r²SCAN run on maricite-type VMgAgO4, lithium at the magnesium position finished: width of the acceptor-related luminescence band at room temperature = 0.54 eV, Huang-Rhys factor of the defect = 11.3
r²SCAN run on zinc-doped GaSb containing 20 mol% GaAs, with a dopant concentration of 10^19.3 cm⁻³, after growth in 10^−1 bar of hydrogen at 600 °C and anion share 0.9 followed by annealing at 400 °C (remark: in holes, at the solubility limit) finished: log10 doping limit (cm⁻³) = 20.69
GGA-PBE run on ThS (space group Fm-3m), (100) surface finished: workfunction = 2.2 eV [measured: ThS (Fm-3m): work function = 3.4 eV (Richardson value, A = 100 A/cm2K2, thermionic emission)]
r²SCAN run on Ir7Al (space group P4/mmm) finished: magnetic moment per atom = 0.0 μ_B/atom
r²SCAN+rVV10 run on HfNH (space group R-3m) finished: theoretical density = 10.20 g/cm^3, cohesive energy = 5.90 eV/atom
HSE run on MgLiH3 (space group R3c), calcium at the lithium position finished: acceptor transition level of the defect above the valence band maximum (HSE06) = 5.14 eV
r²SCAN run on BaCeO3 (space group Pnma) finished: theoretical density = 6.30 g/cm^3, signed distance to the hull of all other phases (positive above) = -39 meV atom⁻¹, cohesive energy = 6.33 eV/atom [measured: density = 6.355 g/cm³ (perovskite type, X-ray cell volume)]
r²SCAN+rVV10 run on Pb2EuSb2 (space group P-3m1) finished: signed distance to the hull of all other phases (positive above) = 24 meV atom⁻¹, total density of states (TDOS) at EF = 0.12 per eV per atom
r²SCAN run on WBa3O6 (space group Fm-3m) finished: theoretical density = 6.62 g/cm^3, signed distance to the hull of all other phases (positive above) = 106 meV atom⁻¹, cohesive energy = 5.95 eV/atom
r²SCAN run on Bi2AuU (space group P4/nmm) finished: enthalpy of formation = -0.3 eV/atom
r²SCAN+rVV10 run on YbAuBi (space group F-43m) finished: average volume per atom = 27 Å³/atom [measured: volume = 26.74 Å³/atom (diffraction)]
r²SCAN+rVV10 run on defect chalcopyrite Ga2ZnSe4 (space group I-4) finished: magnetic moment per atom = 0.0 μ_B/atom
r²SCAN run on ThBaB2C2 (space group C2/m) finished: enthalpy of formation = -0.3 eV/atom
r²SCAN run on Ta9O25As(121) (space group I-4) (remark: may be polar) finished: γ_surf = 1.5 J/m^2
r²SCAN run on PdLaSb (space group P6_3mc) finished: enthalpy of formation = -1.3 eV/atom
PET-OMATPES, in a cluster expansion on structures that the potential relaxed and DFT didn't run on ZrCo2Ge (space group Fm-3m), pair: Ge Zr finished: fraction of antisite defects at 1000 K (ML potential cluster expansion) = 0.0 %, energy of ordering from the cluster expansion of a machine-learned force field = 242 meV atom⁻¹
r²SCAN+rVV10 run on Cd2ZnS3 (space group Cmc21) finished: theoretical density = 4.66 g/cm^3, signed distance to the hull of all other phases (positive above) = 3 meV atom⁻¹, cohesive energy = 3.11 eV/atom
GGA-PBE run on BaAu2Ge2 (space group I4/mmm) finished: average volume per atom = 23 Å³/atom
r²SCAN run on Mo12Ru6SnSe24 (space group P-1) finished: average volume per atom = 22 Å³/atom
PBEsol run on MgO: MgO with 1 B, 1 C and 1 H added, and 1 O removed, in charge state +2, structure ee559f finished: total energy change from the initial state = -2.12 eV
r²SCAN+rVV10 run on ReO3-type UO3(100), alternate slab termination (remark: may be polar) finished: γ_surf = 1.9 J/m^2
r²SCAN run on Dy3Cu4Ge4 (space group Immm), (011) surface finished: workfunction = 3.8 eV
r²SCAN run on SnIrHf (space group P-62m) finished: magnetic moment per atom = 0.0 μ_B/atom
r²SCAN run on Al2KSbO6 (space group C2/m) finished: magnetic moment per atom = 0.0 μ_B/atom
r²SCAN+rVV10 run on ZrRhTe4 (space group P2/m) finished: average volume per atom = 28 Å³/atom
r²SCAN run on ThPa3As (space group I4/mmm), (001) surface finished: workfunction = 2.8 eV
r²SCAN-D4 geometry with tabulated atomic radii run on ATO-type AlAsO4 with Si and a proton finished: pore-limiting diameter (PLD) = 4.3 Å
r²SCAN+rVV10 run on SrAgAs (space group P4/nmm) finished: average volume per atom = 24 Å³/atom [measured: SrAgAs (P63/mmc): volume = 24.55 Å³/atom (diffraction)]
r²SCAN+rVV10 run on CaRbI3 (space group Pnma) finished: enthalpy of formation = -1.8 eV/atom
r²SCAN+rVV10 run on CrVO4-type TlPO4 finished: magnetic moment per atom = 0.0 μ_B/atom
DD-r²SCANH with spin-orbit coupling run on ThCdK2O4 (space group P2/m) finished: DD-r2SCANH minimum direct gap minus fundamental gap = 0.45 eV
r²SCAN run on WAlO4F (space group C2/c) finished: stabilization energy due to electron self-trapping = 0.78 eV, electron polaron level depth (E_CBM − ε_pol) = 1.96 eV, depth of the self-trapped electron level on W = 1.96 eV